First-principles data

compound; symmetry; case; method; remark; result; measured
cleavage of the Ge–O bond by aqueous HF2⁻ in the GeCl(OH)2-OGeH3 cluster model of GeO2; -; 3 added explicit waters, c(etchant) = 1 mol/L, along the associative path; ωB97M-V/SMD//B3LYP-D4; this method missed its lab check; ΔE_elec of the product complex vs. separated reactants -91.6 kJ/mol; -
amorphous HfO2/amorphous In3GaZn2O8 heterostructure; -; "Hf atom (bonded to 6 O at 1.99 to 2.25 Å; 2.4 Å from the defect's centre; 0.5 Å into the amorphous HfO2 from the interface) at an O vacancy (charge 0; 1.6 Å into the amorphous In3GaZn2O8 from the interface) in a stack"; r2SCAN ΔSCF on HSE06 geometries; "atoms' shifts narrowly missed their lab check; one small model of the interface; the frozen core made Hf's shifts 21% too large in test molecules"; Hf 4f core-level shift relative to the same atom in the defect-free structure -0.24 eV; -
pseudomorphic Co on TiN(111), θ_O = 1 ML on the sites of the next N plane; -; -; GGA-PBEsol; "the same calculation in r2SCAN+rVV10 missed its lab check on wetting; an idealized termination"; "energy cost per film atom of growing monolayer 1 from strain-free bulk metal (negative when wetting is favoured) 2.39 eV; formation energy per atom of monolayer 2 relative to the unstrained bulk metal -0.06 eV; formation energy per atom of monolayer 3 relative to the unstrained bulk metal 0.69 eV; Δγ = (EML/sub − E_sub − N E_bulk)/A 4.96 J m-2; Eb per atom at 1 ML vs. free atoms (positive = bound) 3.43 eV"; -
CH2C adsorbed on Rh(111); -; -; rev-vdW-DF2; -; "d_min(C–Rh), adsorbate C to surface Rh 1.97 Å; adsorbate C–C bond length 1.41 Å; internal C-H bond length of the adsorbate 1.09 Å"; -
polar orthorhombic (Pca21) ZrO2 with Al on 6.25% of the cation sites, Si on 3.12% of the cation sites and compensating vacancies on 1.56% of the O sites; -; stress-free, one quasi-random Zr29Al2SiO63 cell; r2SCAN+rVV10; the polar phase is strongly distorted; "one third of the trace of the static dielectric tensor at fixed strain 30.6; static dielectric tensor component ε11 at fixed strain, with 1 along the long axis a 20.3; strain-clamped static dielectric constant εbb 29.5; εc at fixed strain (static, polar axis) 41.9"; -
H-doped In2O3 (Ia-3, 9.5×10²⁰ cm⁻³, 2.08% of O sites substituted); -; periodically repeated neutral dopants, lattice constants fixed at the undoped r2SCAN values, no SOC; HSE06 on r2SCAN geometries; this method missed its lab check; "Fermi energy EF above the valence-band maximum (VBM) 3.769 eV; doping-induced increase in optical bandgap 1.195 eV; electron optical effective mass 0.413 m_e; unscreened plasma frequency 1.79 eV"; -
bare Al(111) following sulfur adsorption, 7.3 × 10¹⁴ cm⁻² S added; -; 0.83 nm² supercell; r2SCAN+rVV10; a rebuilt layer, which a real surface needn't reach; "Q_Bader (mean, after modification) of surface Al bonded to 1 added S 0.41 e; mean d(Al–Al) of intact back bonds, pre-modification, surface Al receiving 1 added S 2.834 Å; post-modification average Al–Al back-bond distance (unbroken bonds) at surface Al sites with 1 added S 2.845 Å"; -
free pair of neutral arsenic and krypton atoms; -; lowest-energy electronic solution found, head-on encounter, energy as ECM; scalar-relativistic MP2; not checked against measurements; "minimum internuclear distance at a collision energy of 1 eV 2.631 Å; minimum internuclear distance at a collision energy of 3 eV 2.146 Å; minimum internuclear distance at a collision energy of 10 eV 1.714 Å; minimum internuclear distance at a collision energy of 30 eV 1.414 Å; minimum internuclear distance at a collision energy of 100 eV 1.100 Å; minimum internuclear distance at a collision energy of 300 eV 0.836 Å"; -
amorphous Al2O3 surface bearing 7.2 OH groups per nm²; -; "Mo(CO)6 adsorbed on a full inhibitor layer of iodoethane (bound by EtI + H* → C2H5* + HI; 4.5 per nm²), less one molecule per cell,, surface cell area 1.11 nm²"; transition-state theory on optB88-vdW//r2SCAN+rVV10; "not checked against measurements; one patch of a glass that a learned potential made; the slab has a lower form; with estimated vibrations"; "kB T² d ln k_des/dT for molecular desorption at 250 °C 0.63 eV; log10[k_des,mol (s⁻¹)] at 150 °C 8.9; log10[k_des,mol (s⁻¹)] at 250 °C 10.3; log10[k_des,mol (s⁻¹)] at 350 °C 11.3"; -
Nb in place of Hf at the 180° domain wall on (100) in polar orthorhombic (Pca21) HfO2; -; with the tetragonal pattern kept and the polar layers in register, charge +1, defect at (0, 0, 0) of the non-polar parent's cell, one defect per 51 Å² of wall; r2SCAN on r2SCAN+rVV10 geometries; "not checked against measurements; the fixed cell favours places midway through a step; uncorrected for its images' field, which can attract the wall"; defect–wall interaction energy, with attraction counted as positive 0.074 eV; -
HfSiO4; I41/amd; Al on Si's site, in its lowest form at each charge; DD-r2SCAN; not checked against measurements; "lowest principal value of the defect elastic dipole, q = -1, Fermi energy at the valence-band maximum (expansion positive) 6.1 eV; elastic dipole P_mid (intermediate eigenvalue, positive for outward expansion of the crystal), charge -1, EF = VBM 6.1 eV; most positive principal value of the elastic dipole tensor for charge state -1, Fermi level pinned at the VBM (positive for an expansive defect) 13.5 eV"; -
an isolated pair of neutral Cl and Xe atoms; -; lowest electronic state found, relative to the separate atoms; scalar-relativistic LDA; not checked against measurements; "V(r = 0.6 Å) 959.3 eV; V(r = 0.7 Å) 579.2 eV; V(r = 0.8 Å) 371.8 eV; V(r = 0.9 Å) 250.6 eV; V(r = 1 Å) 172.0 eV; V(r = 1.1 Å) 118.9 eV"; -
Al3Sc(111) slab with one N atom substituted at the Al site 4.9 Å below its Al/Sc-terminated surface; -; N displaced from the lattice site after relaxation; rev-vdW-DF2; -; "z(N) − z(top atoms of clean surface) -3.60 Å; off-centre displacement of the nitrogen atom 2.25 Å; shortest d(N–Al) 1.95 Å; shortest d(N–Sc) 2.10 Å; net Bader charge of N -2.30 e; Δr_max (host atoms) 0.19 Å"; -
reaction Ru(C2H5)Cp(CO)2* → Ru(cyclo[CCHCHCHCH])(C2H5)(CO)2* + H* on Ru(10-15); -; -; optB88-vdW//rev-vdW-DF2; the same calculation in rev-vdW-DF2 missed its lab check; "transition-state energy relative to the adsorbed reactant 0.44 eV; ETS − E(gas-phase reactant) -2.90 eV"; -
B2 AgSc; Pm-3m, No. 221; -; RPBE; -; cell parameter a 3.4789 Å; a = 3.412 Å (diffraction)
NH2 elimination from gaseous Si(NH2)4⁺ yielding Si(NH2)3⁺; -; -; ωB97M-V//ωB97X-D3(BJ); not checked against measurements; energy change on dissociation at 0 K 1.66 eV; -
interstitial oxygen in amorphous Ga2O3; -; where at net charge 0 the defect is a peroxide dumbbell, its two O ends bound to Ga at 1.92/2.08 Å and 1.89/2.10 Å respectively; HSE; "a learned potential made the glass; not checked against measurements, and a related check on crystals missed; a single hole may be bound too weakly; one site in one model; includes a lasting rearrangement of the glass"; U_eff -0.52 eV; -
vacancy-compensated Lu-doped Pca2₁ Hf0.5Zr0.5O2, Lu on 6.25% of cation sites and vacancies on 1.56% of O sites; -; zero external stress, one Hf15Zr15Lu2O63 SQS supercell, one domain, index 1 for the long axis and 3 for the polar axis, pointing along P relative to fluorite; r2SCAN+rVV10; not checked against measurements; "e33 -1.35 C/m²; e31 -1.26 C/m²; e32 -1.51 C/m²; e15 -0.18 C/m²; e24 0.66 C/m²"; -
amorphous In-Ga-Zn oxide (In:Ga:Zn = 4:2:3); -; "O atom (bonded to 2 In and 2 Zn; 2.89 Å from the defect) at interstitial H (charge -1; as H on metal; nearest metals In at 1.8 Å, Ga at 2.3 Å, Ga at 2.7 Å, Zn at 2.8 Å and Zn at 3.0 Å)"; r²SCAN; "not checked against measurements; a learned potential made the glass; usually not the lowest form at this charge; without the cell's charged background, about 0.2 eV higher per unit of positive charge; with the core hole its sign may differ"; "O 1s BE shift (initial state only) vs. mean O BE of the defect-free film -0.01 eV; initial-state ΔBE(O 1s) vs. the same atom without the defect -0.11 eV"; -
Al3Zr; Pm-3m; Al on Zr's site paired with one Zr vacancy; RPBE; the same calculation in r2SCAN missed its lab check on diffusion in compounds; "migration energy ΔEm 3.13 eV; activation energy for diffusion (formation + migration), stoichiometric crystal at 300 °C 5.24 eV; diffusion barrier with the lowest metastable state along the pathway as the energy zero 1.89 eV"; -
(111) surface of TiN with a full oxygen overlayer where the next nitrogen layer would lie and hydrogen on every third oxygen atom; -; O atom (bonded to Ru) of intact adsorbed RuO4, coverage 1.08 × 10¹⁴ cm⁻²; PBEsol ΔSCF on r2SCAN+rVV10 geometries; "its lab check passed, but had no case like this; an idealized termination; partly dissociated, with a bond stretched by over 18%; a bond of the surface opens; a charge-transfer final state, so the main line may lie higher"; EB(O 1s) (EF = 0, calibrated to one experimental line) 530.38 eV; -
BF2 + H channel of gas-phase BHF2 dissociation; -; -; r2SCAN-D4//ωB97X-D3(BJ); not checked against measurements; energy required to break the bond at T = 0 K 4.39 eV; -
amorphous InGaZnO_x (In/Ga/Zn molar ratio 1/3/6); -; "O atom (bonded to 2 Ga and 1 Zn; 3.41 Å from the defect) at an O vacancy holding one H (charge -1; as H on metal; the missing O was bonded to 1 In, 1 Ga and 1 Zn; nearest metals Ga at 2.1 Å, Zn at 2.3 Å, Zn at 3.1 Å, In at 3.4 Å and Zn at 3.5 Å)"; HSE06 on r2SCAN geometries; "such values missed their lab check; a learned potential made the glass; it may ionize in a larger cell; metals trap two of the electrons, and in HSE06 such forms are almost never as stable as charge +1"; NQCC C_Q for ¹⁷O 5.25 MHz; -
a Si dangling bond (backed by three C) near the interface of SiO2 on the polar faces of 4H-SiC; -; 0.8 Å into the 4H-SiC from interface 1, the Si face, (0001), of 4H-SiC against SiO2; HSE; "one site in one model; this method failed its lab check"; "ε_vert(0 → -1) − E_VBM of 4H-SiC 3.55 eV; relaxation energy after the vertical transition from charge 0 to -1 0.49 eV; ε_vert(-1 → 0) − E_VBM of 4H-SiC 2.28 eV; relaxation energy after the vertical transition from charge -1 to 0 0.78 eV; ΔQ (0/-1) 1.9 amu^½ Å"; -